Ge3Si3N8 (space group No. 5), +2% biaxial strain in the (010) plane | DFT-PBE (remark: doubtful) | hole effective mass (harmonic mean over directions) 1.458 m₀ | strain energy Es 8.092 meV per atom
L12 Pt3Pd | DFT-PBEsol | electronic density of states near the Fermi level (within about 0.2 eV) 1.732 states/eV per atom | mean magnitude of the group velocity on the Fermi surface 3.244 10⁵ m/s | Voigt–Reuss–Hill shear modulus 72.32 GPa | aggregate Young's modulus Y (VRH) 199.2 GPa | elastic constant C11 337.4 GPa | elastic constant C12 236.7 GPa
Al2BiLaO6 (space group No. 132), at 8 GPa | DFT-PBEsol | ΔV/V -3.669 %
Ag2AuSn (space group P3m1) | RPBE | volume 21.0 A^3/atom
Al2ScN3 (space group No. 186), on the lattice of GaAl2N3 | DFT-PBEsol | lowest optical phonon frequency at Γ (imaginary shown as negative) 59.75 cm-1 | mean electronic dielectric constant ε∞ 5.517 | polarization-averaged long-wavelength refractive index 2.349 | birefringence Δn (ne − no) -0.014
Al2GaN3 (space group No. 8), -1.2% uniaxial strain along [100] | DFT-PBE | longest center-to-vertex distance in the Al coordination polyhedron 1.913 Å | ⟨ε⊥⟩ 0.283 %
GeZrSi2O8 (space group No. 82) | HSE06@PBE | calculated band gap 3.91 eV
SbI3 (space group No. 173), -3.6% uniaxial strain along [11-20] | r2SCAN+D3(BJ) | volume 42.7 A^3/atom; vs experiment: unstrained SbI3 (R-3): volume = 42.20 Å³/atom (diffraction)
TiKO3 (space group No. 99) | r2SCAN+rVV10 | electronic density of states near the Fermi level (within about 0.2 eV) 0.511 states/eV per atom
Zr2SrBaO6 (space group No. 225) | PW91 | calculated min. direct gap 3.322 eV
AlGa2P3 (space group No. 156), on the lattice of Ga2AlAs3 | B3LYP | calculated min. direct gap 2.280 eV
Pt2Sn2S7Se (space group No. 8), -1.5% uniaxial strain along [100] | r2SCAN+D3(BJ) | lattice parameter along the a axis 12.97 Å | length of lattice vector b 3.622 Å | lattice parameter c 12.46 Å | D_calc 5.985 g/cc | ⟨dNN⟩ 2.454 Å | min. Pt–1NN distance 2.384 Å
PdNiSi2 (space group Pmn21), -3% biaxial strain in the (100) plane | DFT-PBE | lattice parameter along the a axis 3.551 Å | length of lattice vector b 5.271 Å | lattice parameter c 5.743 Å | D_calc 6.838 g/cc | ⟨dNN⟩ 2.345 Å | min. Ni–1NN distance 2.352 Å
K4PBr (space group No. 166) | DFT-PBEsol | K0 11 GPa
AlGaInP3 (space group No. 156) | LAK | calculated min. direct gap 2.014 eV
VMg4N4 (space group No. 215), spins alternating (111) planes | DFT-PBEsol | electronic density of states near the Fermi level (within about 0.4 eV) 0.324 states/eV per atom | largest single-site spin moment (m_max) 0.893 μ_B | energy difference E − EFM (reference initialized as FM) 13.48 meV per V atom
Al4P3As (space group No. 8) | MACE-MPA-0 (machine-learned potential) | Voigt–Reuss–Hill shear modulus 42.62 GPa | aggregate Young's modulus Y (VRH) 111.2 GPa | Poisson's ratio from the Hill-averaged bulk and shear moduli 0.304 | empirically predicted hardness HV 6.436 GPa | speed of sound (longitudinal, polycrystalline) 7.500 km/s | aggregate shear-wave velocity VS 3.980 km/s
AlFeLa2O6 (space group No. 87), -3% biaxial strain in the (110) plane | MACE-MPA-0 (machine-learned potential) | volume 11.4 A^3/atom
Cu3Au-type Pt3V | MACE-MPA-0 (machine-learned potential) | Voigt–Reuss–Hill shear modulus 116.2 GPa | aggregate Young's modulus Y (VRH) 302.9 GPa | elastic constant C11 374.3 GPa | elastic constant C12 197.2 GPa | elastic constant C44 139.4 GPa | Poisson's ratio from the Hill-averaged bulk and shear moduli 0.303
CdPbSeTe (space group No. 160), at 6 GPa | PET-OMat-S (machine-learned potential) | lowest optical phonon frequency at Γ (imaginary shown as negative) 71.90 cm-1
FeInO3 (space group R32) | DFT (r2SCAN) | net magnetic moment μ 0.00 μB per atom
rutile SnO2 (space group P42/mnm) | DFT-PBEsol | D_calc 6.885 g/cc | ⟨dNN⟩ 2.062 Å | lattice parameter along the a axis 4.762 Å | lattice parameter c 3.206 Å | mean Sn-site bond distance (CN = 6) 2.065 Å; vs experiment: density = 6.99 g/cm³, a = 4.761, c = 3.201 Å (tetragonal, polycrystal, minority phase in sintered SnTe pellet, powder XRD Rietveld)
GaIn3N3Sb (space group No. 6) | vdW-DF-C09 | formation energy per atom 0.04 eV/atom
NbBiC2 (space group No. 156) | DFT (LDA) (remark: doubtful: it includes the strain energy of another functional's geometry) | formation energy per atom 0.82 eV/atom